Calculated properties

[AM05] W₃Pd₂ [I4/mmm], +3% biaxial strain parallel to (110): calculated energy band gap = 0.00 eV
[revM11] Be₂Zn₂STe₃ [R3m]: calculated energy band gap = 6.84 eV
[HSE06] γ-Au₉In₄: calculated energy band gap = 0.00 eV
[MS2] TiNbSi₄ [C2/m], +1.5% biaxial strain parallel to (001): calculated energy band gap = 0.00 eV
[WC] Sc₄ZrAg₅ [P4/mmm]: calculated energy band gap = 0.00 eV
[HSE06] Sn3O4 [P21/c]: calculated energy band gap = 2.46 eV; vs lab value: Sn3O4 (P21/c): band gap 2.61 eV (nanostructure, diffuse reflectance)
[HSE06] Pb₃SeSTe [C2/c]: calculated energy band gap = 0.77 eV
[LDA] CrF6 [R-3], +0.75% biaxial strain in the (11-20) plane: calculated energy band gap = 1.89 eV
[PBEsol] Pt4P2O9 [Pnma]: calculated energy band gap = 0.00 eV
[MN12-SX] Co₃Si [P6₃/mmc], uniaxial strain ∥ [11̄00]: +3%: calculated energy band gap = 0.00 eV; vs lab value: unstrained Co3Si (phase not stated): band gap 0 eV (metallic, no gap)
[optPBE-vdW] Sb2AsS2 [C2/m], +3% biaxial strain in the (100) plane: calculated energy band gap = 0.48 eV
[HSE06] MnZnGa₄O₈ [F4̄3m], +1% biaxial strain parallel to (111): calculated energy band gap = 2.73 eV
[HSE06] Mg₃La₃NiPd₂ [P6̄2m], -1% biaxial strain parallel to (101̄0): calculated energy band gap = 0.00 eV
[DD-RSH-CAM] Rb₄ZrTiAs₄ [I222], with the lattice vectors of Rb₄ZrTiSb₄: calculated energy band gap = 1.51 eV
[B3PW91] Sb₂STe₂ [P2/m], uniaxial [010] strain of +2%, laterally clamped: calculated energy band gap = 0.89 eV
[r²SCANh] BaAgTeF [P4/nmm], on the lattice of EuAgTeF: calculated energy band gap = 2.56 eV